TiZrBa2O6 (P4/mmm, tetragonal) by DFT-LDA -> mean atomic volume 13 Å3/atom
L12 Ni3Fe (Pm-3m, cubic) by BLYP -> total DOS at the Fermi energy 0.749 states/eV per atom, mean Fermi velocity ⟨v_F⟩ 2.809 10⁵ m/s, near-E_F spin polarization -60.91 %, maximum spin magnetic moment on a single atom 2.794 μ_B [experiment: ordered moment 2.97 μB (for Fe, neutron diffraction)]
Pb2Ir2O7 (Fd-3m, cubic), neutral native Ir interstitial, 44-atom cell, from the pure elements by DFT-LDA (remark: doubtful: it includes the strain energy of another functional's geometry) -> ΔE_f 5.7 eV
Li2CsCl3 (Cmcm, orthorhombic), Li-site Zn, 1 in 8 by revPBE -> calculated max. energy gap near E_F 3.309 eV, calculated energy gap between occupied and unoccupied states 0.726 eV
Ni2Cu3CoRh2 (Fmm2, orthorhombic) by PET-OMat-S (machine-learned potential) -> ΔH_f 0.1 eV/atom
Sc2In2AlN5 (R3m) by r²SCAN -> mean atomic volume 11 Å3/atom
Heusler InCu2Sc(110), 6.7 Å film by GGA-PBEsol -> surface formation energy 1.5 J/m2
CdZn7S4Se3Te (Pm, monoclinic) by GGA-PBEsol -> orientationally averaged effective hole mass (harmonic average) 0.287 m_e